According to SevenNet-0 (machine-learned potential), orthorhombic HfGe2SiO8 (space group Pmmm, no. 47) (remark: without LO-TO splitting) has a top optical phonon of 899 cm⁻¹.
At the GGA-PBEsol level, w-AlN (remark: without LO-TO splitting) shows a top optical phonon of 712 cm⁻¹. In the lab, AlN (F-43m) shows a highest zone-centre phonon of 646 cm⁻¹ (film, infrared spectroscopic ellipsometry).
At the r²SCAN level, orthorhombic ytterbium silicide (YbSi) (space group Cmcm, no. 63) (-0.8% [100] uniaxial strain) (remark: without LO-TO splitting) shows a top optical phonon of 392 cm⁻¹.
According to GGA-PBE, trigonal lead zinc telluride (PbZnTe2) (space group P3m1, no. 156) (remark: without LO-TO splitting) has a top optical phonon of 170 cm⁻¹.
According to SevenNet-0 (machine-learned potential), orthorhombic manganese zinc titanium oxide (MnZnTiO4) (space group Imma, no. 74) (remark: without LO-TO splitting) has a top optical phonon of 603 cm⁻¹.
According to PET-MAD-S 1.6 (machine-learned potential), beta-MoGe2 (+1% isotropic strain within the (001) plane) (remark: without LO-TO splitting) has a top optical phonon of 253 cm⁻¹.
At the RPBE level, 2H-SiC (+2.4% isotropic strain within the (10-10) plane) (remark: without LO-TO splitting) shows a top optical phonon of 760 cm⁻¹. Experiment gives unstrained SiC (3-layer polytype, F-43m) a highest zone-centre phonon of 795 cm⁻¹ (Raman).
At the rVV10 level, orthorhombic Ga2AlBAs4 (space group Pmm2, no. 25) (remark: without LO-TO splitting) shows a top optical phonon of 614 cm⁻¹.
At the SevenNet-0 (machine-learned potential) level, trigonal zinc nickel telluride (ZnNiTe2) (space group P-3m1, no. 164) (remark: without LO-TO splitting) shows a top optical phonon of 176 cm⁻¹.
According to MACE-MPA-0 (machine-learned potential), a two-dimensional (2D) nanosheet of BN (remark: without LO-TO splitting) has a top optical phonon of 747 cm⁻¹.
According to SevenNet-l3i5 (machine-learned potential), tetragonal MgLa2SiO6 (space group P4/mmm, no. 123) (remark: without LO-TO splitting) has a top optical phonon of 887 cm⁻¹.
At the vdW-DF-cx level, rhombohedral MgZnSeTe (space group R3m, no. 160) (remark: without LO-TO splitting) shows a top optical phonon of 279 cm⁻¹.
At the rigid-ion Morse (force field) level, trigonal SnSiO4 (space group P-3m1, no. 164) (remark: without LO-TO splitting) shows a top optical phonon of 1100 cm⁻¹.
At the GFN1-xTB (tight binding) level, trigonal W3ReS6Se2 (space group P3m1, no. 156) (remark: doubtful: it relaxed to a cell whose proportions differ from the given one's by over 8%; without LO-TO splitting) shows a top optical phonon of 439 cm⁻¹.
At the PET-OMAD-S (machine-learned potential) level, orthorhombic HgMgSeTe (space group Pmm2, no. 25) (in the unit cell of HgCdSeTe) (remark: without LO-TO splitting) shows a top optical phonon of 253 cm⁻¹.
At the GGA-PBEsol level, cubic platinum iridium silicide (PtIrSi) (space group F-43m, no. 216) (remark: without LO-TO splitting) shows a top optical phonon of 369 cm⁻¹.